First-principles data

| Crystal | Space group | Case | Theory | Remark | Result | lab value |
|---|---|---|---|---|---|---|
| stannite HgCu2GeS4 | - | - | LDA | - | volume per atom 19 Å³/atom | volume 19.84 Å³/atom (diffraction) |
| face-centered cubic hafnium | - | - | LDA | - | bulk modulus 118 GPa | Hf (phase not stated): bulk modulus 109 GPa (measurement temperature between 1 and 300 K) |
| CuNaS | P4/nmm | (001) in-plane biaxial strain of +3% | PET-MAD-S 1.6 (machine-learned potential) | - | strain energy Es 8.596 meV atom⁻¹; average of the two in-plane principal stresses (tension taken as positive) 2.569 GPa | - |
| naquite (iron monosilicide) | - | (111) in-plane biaxial strain of +1% | HSE06 | doubtful: the k-points may have missed a band edge, or a crossing of bands | theoretical minimum direct band gap 1.450 eV | unstrained FeSi (cubic FeSi (B20), P213): smallest direct gap 0.07 eV (single crystal, 7 K, spectroscopic ellipsometry) |